Calculated properties

## TaLiB₄ [P6/mmm]
PBEsol, harmonic results
lowest zone-centre optic phonon wavenumber calculated with PBEsol (negative when imaginary): 253 cm⁻¹
GGA-PBEsol frequency of the top Gamma-point phonon excluding the LO shift: 900 cm⁻¹
PBEsol frequency of the softest cell-doubling mode (negative values denote imaginary modes): 41 cm⁻¹
GGA-PBEsol frequency of the leading phonon instability (negative, 0 if absent): 0 cm⁻¹
upper edge of the PBEsol phonon spectrum: 914 cm⁻¹
PBEsol mean phonon frequency ⟨ω⟩: 509 cm⁻¹

## SnThSe [P4/nmm]
PBEsol, harmonic results
lowest zone-centre optic phonon wavenumber calculated with PBEsol (negative when imaginary): 64 cm⁻¹
GGA-PBEsol frequency of the top Gamma-point phonon excluding the LO shift: 169 cm⁻¹
PBEsol frequency of the softest cell-doubling mode (negative values denote imaginary modes): 34 cm⁻¹
GGA-PBEsol frequency of the leading phonon instability (negative, 0 if absent): 0 cm⁻¹
upper edge of the PBEsol phonon spectrum: 171 cm⁻¹
PBEsol mean phonon frequency ⟨ω⟩: 120 cm⁻¹

## TbCo2Si2 [I4/mmm]
PBEsol, harmonic results
lowest zone-centre optic phonon wavenumber calculated with PBEsol (negative when imaginary): 151 cm⁻¹
GGA-PBEsol frequency of the top Gamma-point phonon excluding the LO shift: 411 cm⁻¹
PBEsol frequency of the softest cell-doubling mode (negative values denote imaginary modes): 100 cm⁻¹
GGA-PBEsol frequency of the leading phonon instability (negative, 0 if absent): 0 cm⁻¹
upper edge of the PBEsol phonon spectrum: 411 cm⁻¹
PBEsol mean phonon frequency ⟨ω⟩: 256 cm⁻¹

## TaCoSr₂O₆ [Fm-3m]
PBEsol, harmonic results
lowest zone-centre optic phonon wavenumber calculated with PBEsol (negative when imaginary): -27 cm⁻¹
GGA-PBEsol frequency of the top Gamma-point phonon excluding the LO shift: 845 cm⁻¹
PBEsol frequency of the softest cell-doubling mode (negative values denote imaginary modes): 71 cm⁻¹
GGA-PBEsol frequency of the leading phonon instability (negative, 0 if absent): -27 cm⁻¹
upper edge of the PBEsol phonon spectrum: 845 cm⁻¹
PBEsol phonon frequency of the octahedral tilting mode (imaginary shown as negative): -27 cm⁻¹

## CuLi₂Si₂ [I4₁/amd]
PBEsol, harmonic results
lowest zone-centre optic phonon wavenumber calculated with PBEsol (negative when imaginary): 131 cm⁻¹
GGA-PBEsol frequency of the top Gamma-point phonon excluding the LO shift: 487 cm⁻¹
PBEsol frequency of the softest cell-doubling mode (negative values denote imaginary modes): 81 cm⁻¹
GGA-PBEsol frequency of the leading phonon instability (negative, 0 if absent): 0 cm⁻¹
upper edge of the PBEsol phonon spectrum: 490 cm⁻¹
PBEsol mean phonon frequency ⟨ω⟩: 289 cm⁻¹

## CaSmAlO4 [I4mm]
PBEsol, harmonic results
lowest zone-centre optic phonon wavenumber calculated with PBEsol (negative when imaginary): 130 cm⁻¹
GGA-PBEsol frequency of the top Gamma-point phonon excluding the LO shift: 780 cm⁻¹
PBEsol frequency of the softest cell-doubling mode (negative values denote imaginary modes): -30 cm⁻¹
GGA-PBEsol frequency of the leading phonon instability (negative, 0 if absent): -30 cm⁻¹
upper edge of the PBEsol phonon spectrum: 838 cm⁻¹

## Be₂AuHf₂ [P4/mbm], element: Au
PBEsol, harmonic results
lowest zone-centre optic phonon wavenumber calculated with PBEsol (negative when imaginary): 68 cm⁻¹
GGA-PBEsol frequency of the top Gamma-point phonon excluding the LO shift: 573 cm⁻¹
PBEsol frequency of the softest cell-doubling mode (negative values denote imaginary modes): 52 cm⁻¹
GGA-PBEsol frequency of the leading phonon instability (negative, 0 if absent): 0 cm⁻¹
upper edge of the PBEsol phonon spectrum: 576 cm⁻¹
PBEsol mean phonon frequency ⟨ω⟩: 264 cm⁻¹

## Ag₂SrLi₃ [P6/mmm]
PBEsol, harmonic results
lowest zone-centre optic phonon wavenumber calculated with PBEsol (negative when imaginary): 60 cm⁻¹
GGA-PBEsol frequency of the top Gamma-point phonon excluding the LO shift: 433 cm⁻¹
PBEsol frequency of the softest cell-doubling mode (negative values denote imaginary modes): -21 cm⁻¹
GGA-PBEsol frequency of the leading phonon instability (negative, 0 if absent): -21 cm⁻¹
upper edge of the PBEsol phonon spectrum: 433 cm⁻¹

## SnRh₂Sc [Fm-3m]
PBEsol, harmonic results
lowest zone-centre optic phonon wavenumber calculated with PBEsol (negative when imaginary): 127 cm⁻¹
GGA-PBEsol frequency of the top Gamma-point phonon excluding the LO shift: 240 cm⁻¹
PBEsol frequency of the softest cell-doubling mode (negative values denote imaginary modes): 90 cm⁻¹
GGA-PBEsol frequency of the leading phonon instability (negative, 0 if absent): 0 cm⁻¹
upper edge of the PBEsol phonon spectrum: 266 cm⁻¹
PBEsol mean phonon frequency ⟨ω⟩: 157 cm⁻¹

## wolframite-type MoNiO₄
PBEsol, harmonic results
lowest zone-centre optic phonon wavenumber calculated with PBEsol (negative when imaginary): 120 cm⁻¹
GGA-PBEsol frequency of the top Gamma-point phonon excluding the LO shift: 774 cm⁻¹
PBEsol frequency of the softest cell-doubling mode (negative values denote imaginary modes): 45 cm⁻¹
GGA-PBEsol frequency of the leading phonon instability (negative, 0 if absent): 0 cm⁻¹
upper edge of the PBEsol phonon spectrum: 785 cm⁻¹
PBEsol mean phonon frequency ⟨ω⟩: 380 cm⁻¹
observed: highest zone-centre phonon = 852 cm⁻¹ (polycrystal, 295 K, Raman spectroscopy)

## NbSiSb [P4/nmm], element: Sb
PBEsol, harmonic results
lowest zone-centre optic phonon wavenumber calculated with PBEsol (negative when imaginary): 111 cm⁻¹
GGA-PBEsol frequency of the top Gamma-point phonon excluding the LO shift: 377 cm⁻¹
PBEsol frequency of the softest cell-doubling mode (negative values denote imaginary modes): 71 cm⁻¹
GGA-PBEsol frequency of the leading phonon instability (negative, 0 if absent): 0 cm⁻¹
upper edge of the PBEsol phonon spectrum: 403 cm⁻¹
PBEsol mean phonon frequency ⟨ω⟩: 223 cm⁻¹

## Be₂Pd₂Ge [I4/mmm], element: Ge
PBEsol, harmonic results
lowest zone-centre optic phonon wavenumber calculated with PBEsol (negative when imaginary): 113 cm⁻¹
GGA-PBEsol frequency of the top Gamma-point phonon excluding the LO shift: 601 cm⁻¹
PBEsol frequency of the softest cell-doubling mode (negative values denote imaginary modes): -43 cm⁻¹
GGA-PBEsol frequency of the leading phonon instability (negative, 0 if absent): -46 cm⁻¹
upper edge of the PBEsol phonon spectrum: 639 cm⁻¹

## PdH [P3m1]
PBEsol, harmonic results
lowest zone-centre optic phonon wavenumber calculated with PBEsol (negative when imaginary): 53 cm⁻¹
GGA-PBEsol frequency of the top Gamma-point phonon excluding the LO shift: 1207 cm⁻¹
PBEsol frequency of the softest cell-doubling mode (negative values denote imaginary modes): 32 cm⁻¹
GGA-PBEsol frequency of the leading phonon instability (negative, 0 if absent): 0 cm⁻¹
upper edge of the PBEsol phonon spectrum: 1207 cm⁻¹
PBEsol mean phonon frequency ⟨ω⟩: 445 cm⁻¹

## V₂H [P4₂/nnm], element: H
PBEsol, harmonic results
lowest zone-centre optic phonon wavenumber calculated with PBEsol (negative when imaginary): 170 cm⁻¹
GGA-PBEsol frequency of the top Gamma-point phonon excluding the LO shift: 1733 cm⁻¹
PBEsol frequency of the softest cell-doubling mode (negative values denote imaginary modes): 116 cm⁻¹
GGA-PBEsol frequency of the leading phonon instability (negative, 0 if absent): 0 cm⁻¹
upper edge of the PBEsol phonon spectrum: 1736 cm⁻¹
PBEsol mean phonon frequency ⟨ω⟩: 652 cm⁻¹

## HfZrH [Cmme], element: H
PBEsol, harmonic results
lowest zone-centre optic phonon wavenumber calculated with PBEsol (negative when imaginary): 93 cm⁻¹
GGA-PBEsol frequency of the top Gamma-point phonon excluding the LO shift: 1410 cm⁻¹
PBEsol frequency of the softest cell-doubling mode (negative values denote imaginary modes): 46 cm⁻¹
GGA-PBEsol frequency of the leading phonon instability (negative, 0 if absent): 0 cm⁻¹
upper edge of the PBEsol phonon spectrum: 1418 cm⁻¹
PBEsol mean phonon frequency ⟨ω⟩: 530 cm⁻¹

## Co₂SmBaO₆ [P4/mmm]
PBEsol, harmonic results
lowest zone-centre optic phonon wavenumber calculated with PBEsol (negative when imaginary): 30 cm⁻¹
GGA-PBEsol frequency of the top Gamma-point phonon excluding the LO shift: 582 cm⁻¹
PBEsol frequency of the softest cell-doubling mode (negative values denote imaginary modes): -124 cm⁻¹
GGA-PBEsol frequency of the leading phonon instability (negative, 0 if absent): -124 cm⁻¹
upper edge of the PBEsol phonon spectrum: 599 cm⁻¹